First-principles data

Task: estimate the SevenNet-l3i5 (machine-learned potential) result for cubic Co1 Fe1 Si1 V1 in F-43m.
Answer: E_f -0.49 eV atom⁻¹

Q: What does LDA give for trigonal BaSi2?
A: The E_f is -0.45 eV atom⁻¹.
Experimentally, BaSi2 (Pnma) has a formation enthalpy of -140 kJ/mol (powder, Knudsen effusion vapour pressures).

Q: What does MS0 give for Mg2Zn2STe3 in Pmm2?
A: The E_f is -0.79 eV atom⁻¹.

Task: estimate the LDA result for CaIn2O4 in P21/m.
Answer: E_f -2.15 eV atom⁻¹

Q: What does PBEsol give for tetragonal Ba1 Ca2 Cu1 La1 in P4/mmm?
A: The E_f is 0.05 eV atom⁻¹.

Task: estimate the LDA result for orthorhombic Ni6 Sb1 Ta1 in Cmmm (remark: doubtful: it includes the strain energy of another functional's geometry).
Answer: E_f -0.26 eV atom⁻¹

Task: estimate the LDA result for GeZr2O6 in Cm (remark: doubtful: it includes the strain energy of another functional's geometry).
Answer: E_f -3.06 eV atom⁻¹

Task: estimate the PET-OMat-S (machine-learned potential) result for trigonal K2 P2 Pb1 Sn1 in P3m1.
Answer: E_f -0.32 eV atom⁻¹